Computed values

Cs2NaTeBr6 in #139
functional: r2SCAN+rVV10
formation energy: -1.29 eV/atom

copper indium sulfide (CuInS2) in #33
functional: r²SCAN
formation energy: -0.64 eV/atom
lab value: CuInS2 (I-42d): formation enthalpy -221.7 kJ/mol